HSE06@PBE predicts that a (010) film of Cd2SnO4 (about 10 Å thick, with Ge for the outermost Cd) has an E_vac − E_VBM of 6.75 eV.

PBEsol predicts that alpha-cristobalite GeO2 (100) (5.0 Å thin film) has an E_vac − E_VBM of 8.47 eV.

SCAN predicts that AlGa2As3 (11-20) (P3m1, #156) (10.2 Å thin film) has an E_vac − E_VBM of 5.27 eV.

PBEsol gives a thin film exposing the (010) face of YLaO3 (~8 Å thick, indexed on the ordered crystal's axes, outermost La replaced by Lu) an E_vac − E_VBM of 4.61 eV.

LDA predicts that CdSb (010) (Pbca, #61) (8.2 Å thin film) has an E_vac − E_VBM of 4.68 eV.

HSE06 gives Sb substituting for Se in a sheet of GePtS2Se2 (1 in 12) (remark: doubtful) an E_vac − E_VBM of 6.16 eV.

PBE gives A-La2O3 (0001) (6.2 Å thin film) an E_vac − E_VBM of 5.61 eV.

PBEsol gives the (11-20) surface of In5As4Sb (R3m) (8.7 Å film) an E_vac − E_VBM of 4.84 eV.

PBEsol gives the (001) surface of TiO2 (Pnma) (9.0 Å film) an E_vac − E_VBM of 6.65 eV. Measurements on TiO2 (P42/mnm) find an ionisation energy of 7.36 eV (single crystal, (001) face, photoelectron spectroscopy).

r2SCAN predicts that rock-salt PbS (001) (12.0 Å thin film) has an E_vac − E_VBM of 4.67 eV. Experimentally, PbS (Fm-3m) has an ionisation energy of 5 eV (photoemission threshold).

PBE predicts that Sc2LuN3 (010) (Immm, #71) (9.2 Å thin film) has an E_vac − E_VBM of 3.35 eV.

r²SCAN+rVV10 predicts that AlInPAs (11-20) (R3m, #160) (8.1 Å thin film) has an E_vac − E_VBM of 5.59 eV.

PBEsol gives a (100) film of GeSiN2O (about 10 Å thick (on the ordered crystal's own axes)) an E_vac − E_VBM of 6.79 eV.

PBEsol gives ZrHfO4 (100) (P21, #4) (10.1 Å thin film) an E_vac − E_VBM of 7.29 eV.

PBEsol predicts that wurtzite BN (11-20) (7.6 Å thin film) has an E_vac − E_VBM of 6.67 eV.

r²SCAN+D4 gives wurtzite MgO (11-20) (P63mc, #186) (13.2 Å thin film) an E_vac − E_VBM of 5.86 eV. Measurements on MgO (Fm-3m) find an ionisation energy of 6.7 eV (MIES).

r2SCAN gives the (110) facet of roquesite (InCuS2) (5.8 Å thin film) an E_vac − E_VBM of 5.33 eV. Measurements on InCuS2 (I-42d) find an ionisation energy of 5.05 eV.

HSE06 gives the (110) surface of NaBS2 (P21/c) (8.5 Å film) an E_vac − E_VBM of 5.79 eV.

PBE gives SnSi3 (11-20) (P3m1, #156) (H-passivated thin film, t = 6.1 Å) an E_vac − E_VBM of 5.13 eV.

PBE predicts that t-HfO2 (100) (5.4 Å thin film) has an E_vac − E_VBM of 4.81 eV.

PBE gives HInO2 (100) (Pmn21, #31) (8.2 Å thin film) an E_vac − E_VBM of 6.19 eV.

optB86b-vdW predicts that a two-dimensional crystal of alpha-SnO (P4/nmm, #129) (layer number N = 1) has an E_vac − E_VBM of 5.58 eV. Measurements on SnO (P4/nmm) find an ionisation energy of 4.65 eV (film, p-type, measured in air, photoelectron spectroscopy in air).

LDA predicts that SnSi2Ge3 (11-20) (P3m1, #156) (H-passivated thin film, t = 4.1 Å) has an E_vac − E_VBM of 4.87 eV.

HSE06@PBE gives Al4P2AsSb (010) (Cm, #8) (10.1 Å thin film) an E_vac − E_VBM of 5.60 eV.